Simulation summary

With SevenNet-0 (machine-learned potential), we obtain for the cesium strontium vanadium oxide Cs2SrV4O12 (P4/mmm) a volume of 19.6 Å³ per atom. In the lab, it shows a volume of 18.40 Å³/atom (diffraction).